First-principles data

* Mg4Sc4CoNi (Cmmm): hybrid DFT (HSE06) calculated bandgap energy 0.0 eV
* NiSn₂ (No. 225): DFT-LDA compression modulus 109 GPa
* CuInPdY (No. 216): DFT (PBEsol) lowest optical-branch frequency at the BZ center (negative for an imaginary mode) 80.29 cm-1
* cadmium sulfide (No. 160): DFT (r2SCAN) cell volume per atom 25 Å³ per atom [measured: CdS (F-43m): volume 24.81 Å³/atom (diffraction)]